Calculated properties

CsLaTe2 (R-3m) by DFT (PBEsol) => volume 41.7 Å³ per atom
SrSnO3 (Cmcm, orthorhombic), under uniaxial strain of -1.6% in the [100] direction by rigid-ion Morse (force field) => volume 13.2 Å³ per atom; vs experiment: unstrained SrSnO3 (Pnma): volume = 13.13 Å³/atom (diffraction)
CaPd2Zn2 (I4/mmm, tetragonal) by hybrid DFT (HSE06) => volume 19.1 Å³ per atom
BaAuSn (P63/mmc, hexagonal), (11-20) biaxial strain, ε = +0.75% by hybrid DFT (HSE06) => volume 32.8 Å³ per atom